DFT results

SnF2 (P41212), (001) surface, 6.4 Å film by RPBE → CBM depth below vacuum 2.57 eV
beta-GaAlO3, (100) surface plane, t_film = 11.5 Å by LDA → mean NN distance 1.829 Å, slab thickness between the outermost nuclei 9.757 Å, shortest interatomic distance d_min 1.798 Å
HgZrS3 (R-3c), (11-20) surface plane, t_film = 9.9 Å by PBEsol → E_vac − E_VBM 6.16 eV
LiCuIn2Se4 (I-4) by PBEsol → lattice constant a 5.831 Å, c lattice constant 11.72 Å
orthorhombic NiSi (Pnma), (001) surface plane, t_film = 11.2 Å by PBEsol → E_vac − E_F 4.51 eV; vs observed: NiSi (Pnma): work function 4.84 eV (approximate value)
CaPbS2 (R-3m), (11-20) surface plane, t_film = 4.1 Å by HSE06@PBE → theoretical minimum vertical band gap 3.387 eV
Mg6SeTe5 (Cm) by r2SCAN (remark: doubtful: it includes the strain energy of another functional's geometry) → formation energy per atom -1.12 eV per atom
KRb3Cd4Cl12 (Im-3m) by MACE-MPA-0 (machine-learned potential) → formation energy per atom -1.55 eV per atom
Ga5AlP3As3 (Pm) by GFN1-xTB (tight binding) → volume 22.9 Å3/atom
In3AlS6 (R3) by PET-OMat-S+D3(BJ) (machine-learned potential) → Hill-averaged shear modulus G_H 28.51 GPa, isotropic Young's modulus in the Voigt–Reuss–Hill (VRH) scheme 76.62 GPa, elastic modulus C11 134.2 GPa, elastic modulus C12 72.20 GPa, elastic modulus C13 52.55 GPa, elastic modulus C33 117.7 GPa
rutile (TiO2), point defect Vac_O^×, 24-atom supercell, O-rich conditions by r2SCAN (remark: doubtful: it includes the strain energy of another functional's geometry) → formation energy E_f 5.44 eV
chalcopyrite CuGaS2 (I-42d) by PBEsol → lattice constant a 5.312 Å, c lattice constant 10.54 Å; vs observed: a = 5.351, c = 10.478 Å (chalcopyrite, single crystal, 293 K, single-crystal X-ray diffraction)
TaSi2 (I4/mmm) by r2SCAN → theoretical band gap E_g 0.00 eV; vs observed: TaSi2 (P6222): band gap 0 eV (a metal, no gap)
CoPd3Ge2Si2 (Pm) by PBE → near-Fermi-level density of states (DOS, window half-width ≈ 0.4 eV) 0.326 states/eV per atom
orthorhombic Mo2C, point defect B_C, with 25% boron by PBEsol → near-Fermi-level density of states (DOS, window half-width ≈ 0.4 eV) 0.540 states/eV per atom
wurtzite CuH, (10-10) surface plane, t_film = 7.3 Å by PBE → CBM depth below vacuum 4.00 eV